Computed values

Compound, Symmetry, Case, Theory, Remark, Result, measured
rhombohedral KYSeTe, R3m, -, TASK, -, computed smallest direct gap 3.461 eV, -
trigonal WVS2Se2, P3m1, -, r2SCAN+D3(BJ), -, electronic DOS in a window of about ±0.2 eV centered on the Fermi energy 0.149 states/eV per atom; spin polarization near the Fermi level -64.27 %; largest local magnetic moment (spin contribution) 0.980 μ_B, -
monoclinic Cs2Al2P2S, C2/m, -, PBEsol, -, average volume per atom 27 A^3/atom, -
trigonal PbCd2STe2, P3m1, -, PBEsol, -, cell length a 4.753 Å; c 9.970 Å; ρ_calc 6.123 g/cm^3; average nearest-neighbour interatomic distance 2.730 Å, -
orthorhombic Pb5Se3Te2, Immm, at p = 1 GPa, LDA, without LO-TO splitting, highest phonon wavenumber at q = 0 (without LO–TO splitting) 144 cm-1, -
rhombohedral Ge3Si5, R3m, -1.6% [0001] uniaxial strain, HSE06, -, average Poisson strain 0.268 %, -
orthorhombic YInO3, Pna21, -, PBEsol0, -, computed smallest direct gap 4.862 eV, -
RbGeH3, R3m, -, LDA, -, average volume per atom 16 A^3/atom, -
tetragonal Sr4SbTe2Cl, I4/mmm, -, PBEsol, without LO-TO splitting, highest phonon wavenumber at q = 0 (without LO–TO splitting) 140 cm-1, -
orthorhombic Hf3Ti2In, Cmmm, at p = 3 GPa, HSE06, -, electronic DOS in a window of about ±0.2 eV centered on the Fermi energy 0.746 states/eV per atom, -
monoclinic HfSTe, C2/m, -, rev-vdW-DF2, doubtful: it includes the strain energy of another functional's geometry, E_form -1.2 eV atom⁻¹, -
ZrNiAgAl, P-6m2, -, BLYP, -, computed band gap E_g 0.0 eV, -
triclinic InAl2Ga3N6, P1, -, PBEsol, -, empirical-model Hv 14.95 GPa; polycrystalline P-wave velocity 7.572 km s⁻¹; polycrystalline transverse sound velocity 4.247 km s⁻¹; Debye temperature from elastic constants 620.8 K, -
rhombohedral ZrPdSi2, R-3m, -, LDA, -, computed band gap E_g 0.0 eV, -
trigonal HfTi2Te6, P-31m, (0001) in-plane biaxial strain of -2%, r2SCAN+D3(BJ), -, lowest Γ-point phonon frequency excluding acoustic modes (imaginary reported as negative) 71.42 cm-1, -
cristobalite-type BAsO4, -, (110) in-plane biaxial strain of +2.4%, HSE06, -, computed band gap E_g 6.7 eV, -
monoclinic ScAsSe3, P21/m, -, r²SCAN, doubtful, conduction-band effective mass 0.20 m0, -
tetragonal CoAg2Cu, P4/mmm, -, EAM (force field), -, average volume per atom 15 A^3/atom, -
rhombohedral CsRb2InI6, R3, constrained to the CsRb2YI6 lattice, DD-RSH-CAM, -, computed smallest direct gap 4.354 eV, -
Pt2AgCu3, P4/mmm, -, HSE06, -, electronic DOS in a window of about ±0.2 eV centered on the Fermi energy 0.275 states/eV per atom, -
monoclinic CoPt2Ni, P2/m, -, HSE06, -, net magnetization 0.9 μ_B/atom, -
trigonal W2S3Te, P3m1, +2% axial strain along [11-20] at fixed cross-section, B1WC, -, computed band gap E_g 0.9 eV, -
trigonal Pt2Ag, P-3m1, -, PBEsol, -, average volume per atom 15 A^3/atom, -
RbSc2Cl7, Cmmm, -, DD-PBE0, -, computed band gap E_g 5.0 eV, -
NaCl-type HgO, -, -, r2SCAN+D3(BJ), doubtful: two programs disagree under rev-vdW-DF2, average volume per atom 14 A^3/atom, HgO (Imm2): volume 16.13 Å³/atom (diffraction)
LaRh2Zn3, P6/mmm, -, r²SCAN, -, E_form -0.6 eV atom⁻¹, -
tetragonal AgCu5, P4/mmm, at p = 10 GPa, r2SCAN+D3(BJ), -, average volume per atom 12 A^3/atom, -
rhombohedral YCrF6, R-3, constrained to the BiCrF6 lattice, r2SCAN50, -, largest local magnetic moment (spin contribution) 2.611 μ_B, -
Mn6InGaC2, Fm-3m, -2% uniaxial strain along [001], PBEsol, without LO-TO splitting, highest phonon wavenumber at q = 0 (without LO–TO splitting) 780 cm-1, -
monoclinic Pb2BiNbO6, C2/m, -, HSE06, -, computed smallest direct gap 2.867 eV, -
orthorhombic TiIr, Cmmm, "(001) in-plane biaxial strain of +1.5%, no out-of-plane cell relaxation", r²SCAN, -, electronic DOS in a window of about ±0.2 eV centered on the Fermi energy 0.653 states/eV per atom; mean Fermi velocity ⟨v_F⟩ 3.577 10⁵ m/s; energy relative to the unstrained structure 11.63 meV per atom; ⟨σ_∥⟩ (tension positive) 8.000 GPa, -
tetragonal NbTa7, P4/mmm, -, HISS, -, computed band gap E_g 0.0 eV, -